Calculated properties

compound & symmetry & system & functional & remark & result & experiment \\
\hline
palmierite-type Ba$_{3}$Nb$_{2}$O$_{8}$ & - & - & r2SCAN & - & lattice parameter a 6.062 angstrom; cell length c 21.36 angstrom; ρ$_{calc}$ 5.319 g/cm3; average nearest-neighbor distance 2.030 angstrom; shortest center-to-vertex distance in the Nb coordination polyhedron 1.836 angstrom; first-shell Nb bond distance (max.) 1.852 angstrom & a = 6.048, c = 21.289 Å (diffraction) \\
RbVI$_{3}$ & P6$_{3}$/mmc, no. 194 & - & SCAN+rVV10 & not the ground state & formation enthalpy -1.38 eV/atom & - \\
InGaPSb & P3m1, no. 156 & - & MACE-MPA-0 (machine-learned potential) & - & min. optical phonon freq. at Γ (imag. as negative) 50.92 cm⁻¹ & - \\
SrCaYAgSe$_{4}$ & P2/m, no. 10 & (001) biaxial strain, ε = +0.8% & PBEsol & doubtful & relative permittivity ε$_{r}$ (electronic contribution, averaged over directions) 7.272; long-wavelength index of refraction (isotropic average) 2.697 & - \\
Nb$_{8}$Tl & Fmmm, no. 69 & constrained to the Nb$_{8}$Al lattice & PBEsol & - & min. optical phonon freq. at Γ (imag. as negative) 74.71 cm⁻¹ & - \\
TiV3C2N2 & I4/mmm & - & r2SCAN & - & density of electronic states g(E) within roughly 0.2 eV on either side of the Fermi level 0.603 states/eV per atom & - \\
Na$_{3}$VO$_{8}$ & I$\bar{4}$2m, no. 121 & - & r2SCAN & - & relative permittivity ε$_{r}$ (electronic contribution, averaged over directions) 2.996; long-wavelength index of refraction (isotropic average) 1.731 & - \\
pyrite-type GeN$_{2}$ & - & +1.5% (001) biaxial strain, out-of-plane dimension fixed & r²SCAN+D3(BJ) & - & min. optical phonon freq. at Γ (imag. as negative) 219.1 cm⁻¹; relative permittivity ε$_{r}$ (electronic contribution, averaged over directions) 6.900; long-wavelength index of refraction (isotropic average) 2.627 & - \\
AgAl2AsSe2 & I-4m2 & - & PBEsol & - & conduction-band effective mass 0.13 mₑ & - \\
NiAs-type titanium monoarsenide & - & at a pressure of 8 GPa & optB88-vdW & - & cell volume per atom 16.8 Å³ per atom & - \\
Sr2MnO3 & Immm & +1% uniaxial strain along [010], other dimensions held & rigid-ion Morse (force field) & doubtful: it relaxed to a cell whose proportions differ from the given one's by over 8% & strain energy per atom 0.882 meV atom⁻¹; uniaxial stress σ (positive in tension) 1.777 GPa & - \\
dibarium stannate & Pbam, no. 55 & - & r2SCAN & - & min. optical phonon freq. at Γ (imag. as negative) 66.42 cm⁻¹ & - \\
FePtPdNi5 & P4/mmm & - & EAM (force field) & - & single-crystal elastic constant C44 100.6 GPa; polycrystalline Poisson's ratio ν (Hill average) 0.365; aggregate compressional wave velocity V$_{P}$ 4.502 km s⁻¹; v$_{t}$ (polycrystal) 2.074 km s⁻¹; elastic-constant Debye temperature T$_{D}$ 305.4 K & - \\
MgMoN$_{2}$ & P6$_{3}$/mmc, no. 194 & - & PET-OMAD-S (machine-learned potential) & without LO-TO splitting & top zone-centre optical mode 792 cm⁻¹ & - \\
VCr & Pm-3m & - & PBEsol & - & density of electronic states g(E) within roughly 0.2 eV on either side of the Fermi level 0.919 states/eV per atom; Fermi-surface average of v$_{F}$ 4.794 10⁵ m/s; G$_{VRH}$ 58.83 GPa; Hill-averaged Young's modulus 163.1 GPa; single-crystal elastic constant C11 406.9 GPa; single-crystal elastic constant C12 156.0 GPa & - \\
PtNi$_{5}$ & Cmmm, no. 65 & constrained to the CoNi$_{5}$ lattice & HSEsol & - & calculated bandgap 0.00 eV & - \\
TaW$_{2}$Mo$_{5}$ & I4/mmm, no. 139 & - & PET-OMat-S (machine-learned potential) & - & single-crystal elastic constant C44 99.27 GPa; polycrystalline Poisson's ratio ν (Hill average) 0.305; aggregate compressional wave velocity V$_{P}$ 5.557 km s⁻¹; v$_{t}$ (polycrystal) 2.942 km s⁻¹; elastic-constant Debye temperature T$_{D}$ 387.4 K & - \\
In$_{2}$AlGaSe$_{6}$ & P1, no. 1 & at a pressure of 4 GPa & PET-OMAD-S+D3(BJ) (machine-learned potential) & - & cell volume per atom 22.8 Å³ per atom & - \\
Cu$_{2}$ZnBr$_{4}$ & I$\bar{4}$2m, no. 121 & - & r2SCAN & - & formation enthalpy -0.74 eV/atom & - \\
La$_{3}$As$_{2}$Se & Immm, no. 71 & - & HSE06 & - & formation enthalpy -2.01 eV/atom & - \\
iron monoaluminide & Imma, no. 74 & - & PBEsol+DMFT & - & largest lasting magnetic moment of any d shell in the paramagnetic regime 1.186 Bohr magnetons; maximum instantaneous local moment of a d shell 2.006 Bohr magnetons; quasi-particle mass in units of the bare band mass 3.192 & - \\
L12 ZrRh$_{3}$ & - & (111) biaxial strain, ε = +1.2% & r²SCAN-L & - & cell volume per atom 15.7 Å³ per atom & unstrained ZrRh3 (Pm-3m): volume 14.68 Å³/atom (diffraction) \\
SrAuGe$_{3}$ & I4mm, no. 107 & - & r2SCAN & - & calculated bandgap 0.00 eV & - \\
BaPtAuIn & R3m, no. 160 & - & AM05 & - & formation enthalpy -0.58 eV/atom & - \\